| Compound | Space group | Case | experiment | Functional | Computed energy gap [eV] |
|---|---|---|---|---|---|
| γ-MnS | P63mc | spins up-down-up-down | - | rev-vdW-DF2 | 0.58 |
| trigonal Ga2Al4P5As | P3m1 | - | - | PBEsol | 1.20 |
| orthorhombic RuAl2 | Fddd | +2% equibiaxial strain in (001), other strain components zero | unstrained RuAl2 (Fddd): band gap 0.3 eV (polycrystal, 95% dense, Arrhenius fit of resistivity above 500 K) | HSE06 | 0.64 |
| MnPb2 | I4/mcm | on the lattice of MnSn2 | - | PBEsol+DMFT | 0.00 |
| ZnSbAs | P3m1 | -3% biaxial strain in the (0001) plane | - | HSE06 | 0.00 |
| triclinic C6H16Al2Cl4N2 | P-1 | +1% [010] uniaxial strain | - | HSE06+D3 | 7.00 |
| rhombohedral Sc2S3 (scandium(III) sulfide) | R-3m | - | Sc2S3 (Fddd): band gap 2.8 eV | PBEsol | 1.65 |
| orthorhombic Cs2Cu2ZrTe4 | C222 | -2.25% equibiaxial strain in (001), other strain components zero | - | HSE06 | 1.90 |